Simulation summary

Formula; Symmetry; Case; Functional; Remark; Result; lab value
Nb2Mo2SSe7; No. 156; -; PBE+D3(BJ); -; "lattice parameter a 3.333 angstrom; c lattice constant 25.03 angstrom; theoretical density 6.639 g/cm^3; mean nearest-neighbor separation 2.537 angstrom; smallest first-neighbour distance of selenium 2.536 angstrom; maximum first-shell bond length around selenium 2.591 angstrom"; -
Cu3PS4; No. 6; -; DFT-r2SCAN; -; atomic volume 17.4 A^3/atom; Cu3PS4 (Pmn21): volume = 17.52 Å³/atom (diffraction)
Cs2Au2I3Cl3; Fmm2; -; DFT-PBE; -; "lattice parameter a 11.64 angstrom; unit-cell parameter b 11.69 angstrom; c lattice constant 11.52 angstrom; theoretical density 4.857 g/cm^3; mean nearest-neighbor separation 2.782 angstrom; smallest first-neighbour distance of gold 2.323 angstrom"; -
YFe2; No. 194; +1.5% biaxial strain parallel to (0001); SevenNet-l3i5 (machine-learned potential); -; atomic volume 16.5 A^3/atom; -
TaNbS5; No. 25; -; DFT-PBE; -; atomic volume 22.9 A^3/atom; -
PtNi; No. 164; -; SevenNet-l3i5 (machine-learned potential); -; formation enthalpy 0.10 eV/atom; PtNi (P4/mmm): formation enthalpy = -19 kJ/mol (298 K, calorimetry)
CdHgSe2; No. 156; -; DFT-HSE06; -; theoretical bandgap energy 0.32 eV; -
CaF2; No. 26; shear strain of +3.38% between the [100] and [010] directions; DFT-PBE; without LO-TO splitting; highest-frequency Γ mode without LO–TO splitting 390 cm^-1; unstrained CaF2 (fluorite, Fm-3m): highest zone-centre phonon = 323 cm⁻¹ (single crystal, 300 K, Raman spectroscopy)
Pd2Au3Ag; No. 12; (001) plane strained biaxially by +1%, remaining dimensions unchanged; DFT-r2SCAN; -; "density of states within about 0.2 eV of the Fermi energy 0.320 states/eV per atom; average in-plane stress (σxx + σyy)/2 (tensile > 0) 3.073 GPa"; -
Sn2Si3; R-3m; on the lattice of Ge2Si3; DFT-r2SCAN; -; density of states within about 0.2 eV of the Fermi energy 0.122 states/eV per atom; -
Pd; No. 225; +2% biaxial strain parallel to (001); DFT-PBEsol; -; atomic volume 14.7 A^3/atom; unstrained Pd (Fm-3m): volume = 14.71 Å³/atom (diffraction)
ZrGe3O8; Pm; on the lattice of ZrTi3O8; DFT-PBE; -; theoretical smallest valence-to-conduction band gap at the same k-point 2.447 eV; -
WRe; No. 166; P = 16 GPa; DFT-PBE; -; "theoretical density 20.56 g/cm^3; mean nearest-neighbor separation 2.763 angstrom; min. NN distance for W 2.763 angstrom"; -
wurtzite GaN; No. 186; +1.2% biaxial strain parallel to (0001); GFN1-xTB (tight binding); -; "E_strain 2.482 meV atom⁻¹; average in-plane stress (σxx + σyy)/2 (tensile > 0) 2.484 GPa"; -
HfTiB2; No. 26; -1.5% biaxial strain parallel to (001); PET-OMat-S (machine-learned potential); -; "E_strain 7.737 meV atom⁻¹; average in-plane stress (σxx + σyy)/2 (tensile > 0) -7.186 GPa"; -
Hg2Fe2Nb2O9; No. 165; -; PBE+U; -; formation enthalpy -1.96 eV/atom; -